Simulation summary

Formula  Symmetry  System  Theory  Remark  Ionisation energy [eV]  expt.
Cu4In3AlSe8  P1  (01-5) surface, ending in Cu4In3AlSe6 over 2 Se, from the bulk band edges  r2SCAN  -  5.07  -
hardystonite (ZnCa2Si2O7)  -  (110) face, terminated by a half-occupied layer of Zn, with 2 O beneath, from the bulk band edges  HSE06  -  7.30  -
Fe2Sr3O8  #12  (001) face, Sr-terminated, with 2 O beneath, from the bulk band edges  HSE06  -  4.35  -
beta-lanthanum disulfide  -  (201) face, S-terminated, with S and 2 S beneath, from the bulk band edges  HSE06  -  5.06  -
ZnCdGe2As4  #82  (110) face, As-terminated, with ZnGe beneath, from the bulk band edges  HSE06  -  5.27  -
Cd2TeSe  P-4m2  (100) surface, ending in CdTe over CdSe, from the bulk band edges  r2SCAN+rVV10  -  5.68  -
Ba2ZnWO6  Fm-3m  (100) surface, ending in ZnWO4 over O, from the bulk band edges  HSE06  -  7.73  -
C5H6O6U  #14  (010) face, H-terminated, with H, H, HC (out of H3C), O, O (out of CO), a half-occupied layer of C, a half-occupied layer of C, a half-occupied layer of C, C (out of CO), 2 H (out of H3C), 2 O and O beneath, from the bulk band edges  r2SCAN+rVV10  -  7.22  -
CsMn2V2O7Cl  Pma2  (010) surface, ending in half a plane of Mn2Cl2 over Cs, from the bulk band edges  r2SCAN+U  -  5.80  -
Gd2OSe2  Pnma  (101) surface, ending in Se (out of GdSe2) over GdSe (out of GdSe2) and GdSe, from the bulk band edges  r2SCAN  -  6.05  -
MoSr3O6  #14  (010) face, O-terminated, with O and SrO beneath, from the bulk band edges  r2SCAN  -  5.98  -
Rb3Mn2Cl7  I4/mmm  (112) surface, ending in half a plane of Cl over Cl, Rb, half a plane of Cl and Mn, from the bulk band edges  r2SCAN+U+rVV10  -  7.02  -
Mo3InMgLiO12  #2  (01-1) face, terminated by 3 O, with 2 O and LiMgInO beneath, from the bulk band edges  HSE06  -  8.31  -
NaNbN2  R-3m  (10-11) surface, ending in half a plane of Na over N, from the bulk band edges  r2SCAN  -  3.65  -
Hf2Pt2InSb  I-42d  (112) surface, ending in 2 Hf over 2 Pt, from the bulk band edges  r2SCAN  -  3.70  -
Y2Si4CN6  P21/c  (011) surface, ending in Y (out of YN) over N (out of YN) and SiC, from the bulk band edges  r2SCAN  -  4.39  -
AlGaAg2S4  #82  (102) face, S-terminated, with Ag2GaAlS2 beneath, from the bulk band edges  r2SCAN  -  6.25  -
Cu2(OH)3Cl  P21/m  (001) surface, ending in Cl over H, from the bulk band edges  HSE06  -  6.86  -
Au2SnF8  P-1  (1-11) surface, ending in F over F and AuF, from the bulk band edges  HSE06  -  9.66  -
Ag3PS4 (silver tetrathiophosphate)  #31  (110) face, Ag-terminated, with AgS2 beneath, from the bulk band edges  HSE06  -  5.92  -
C10H13O11Pr  P-1  (100) surface, ending in H (out of CH2O2) over H (out of 3 H), 2 O, half a plane of O, 2 H (out of 3 H), H, CHO2 (out of CH2O2) and O, from the bulk band edges  r2SCAN+rVV10  4f levels left out  7.00  -
Gd3La5O12  #1  (010) face, GdO3-terminated, with La beneath, from the bulk band edges  HSE06  -  5.19  -
NiRuF6  R-3  (0001) surface, ending in half a plane of Ni over 3 F, from the bulk band edges  r2SCAN+U  -  7.85  -
rhombohedral lanthanum orthoferrite  #167  (10-14) face, O-terminated, with LaFeO beneath, from the bulk band edges  r2SCAN+U  -  5.92  -
spinel tin(IV) nitride  -  (100) face, terminated by a half-occupied layer of Sn, with 2 N beneath, from the bulk band edges  r2SCAN  -  5.66  Sn3N4 (Fd-3m): ionisation energy = 5.9 eV (film)
CaMnP2O7 (calcium manganese pyrophosphate)  #2  (100) face, O-terminated, with O beneath, from the bulk band edges  HSE06  -  8.05  -
K3NpO4(OH)2·2H2O  P21/c  (001) surface, ending in O2H over H, from the bulk band edges  HSE06  -  6.83  -
WSeS  P-3m1  (0001) surface, ending in Se over W, from the bulk band edges  r2SCAN+rVV10  -  4.69  -
C12H12Cl4Cu2N6  #15  (001) face, H-terminated, with CH, H (out of CuH), C (out of C2H), C, Cl, N, C (out of CCl), CH (out of C2H), Cu (out of CuH), C and NH2Cl beneath, from the bulk band edges  r2SCAN+rVV10  -  5.16  -
PdGeSeS2  #12  (001) face, S-terminated, with Ge beneath, from the bulk band edges  r2SCAN+rVV10  -  6.10  -
Zr6O11  #25  (011) face, O-terminated, with O, 2 Zr, O, O, O, O, 2 Zr, O, O, O and O beneath, from the bulk band edges  HSE06  -  3.17  -
FeSO4  Pnma  (011) surface, ending in half a plane of FeO2 over O, from the bulk band edges  r2SCAN+U  -  7.16  -